Simulation summary

Compound & Space group & expt. & Functional & Cell volume per atom [Å3/atom] \\
\hline
AgHgI2 & P-1 & - & HSE06+D3 & 32 \\
Cu2ZnSnSeS3 & P1 & - & r²SCAN & 21 \\
cubic Si2O3Cl2 & I213 & Si2O3Cl2 (R-3): volume = 20.34 Å³/atom (291 K, diffraction) & r2SCAN+rVV10 & 22 \\
monoclinic BPH & Cm & - & r²SCAN & 11 \\
tetragonal Ti2CN & I41/amd & - & r²SCAN & 10 \\
CsLaIr4Ge2Si2 & P4mm & - & r²SCAN & 22 \\
LaIrSi & P213 & volume = 21.47 Å³/atom (diffraction) & r²SCAN & 22 \\
monoclinic CaSc7In8Te16 & C2/m & - & r²SCAN & 31 \\
rhombohedral Li3Sb(OH)6F2 & R-3m & - & r2SCAN+rVV10 & 8 \\
orthorhombic Hf2Zr3Ge5 & Cmcm & - & r²SCAN & 19 \\
orthorhombic NaCd3O4 & Cmmm & - & r²SCAN & 13 \\
monoclinic LiBO2 & - & volume = 9.26 Å³/atom (diffraction) & r²SCAN & 9 \\
rhombohedral LuY5ZrN6F2 & R3m & - & r2SCAN+rVV10 & 14 \\
C15 CuBe2 & - & - & r²SCAN & 9 \\
Sr15Cu(O2)16 & C2/m & - & r2SCAN0 & 14 \\
Al4Ge3O12 & P21212 & - & r2SCANh & 10 \\
hexagonal AgTa2S4 & P63/mmc & - & r2SCAN+rVV10 & 20 \\
monoclinic NiIrGe2 & C2/m & - & r²SCAN & 15 \\
orthorhombic MnBr3 & Fddd & - & r2SCAN+rVV10 & 27 \\
Zn2PCl & I-42d & - & HSEsol & 22 \\
CsLiO & Cmce & - & optB86b-vdW & 20 \\
CuMgGaSe3 & Cc & - & rev-vdW-DF2 & 24 \\
D019 Co3Pt & - & - & r²SCAN & 12 \\
YZr2Ta3C6 & C2/m & - & r²SCAN & 12 \\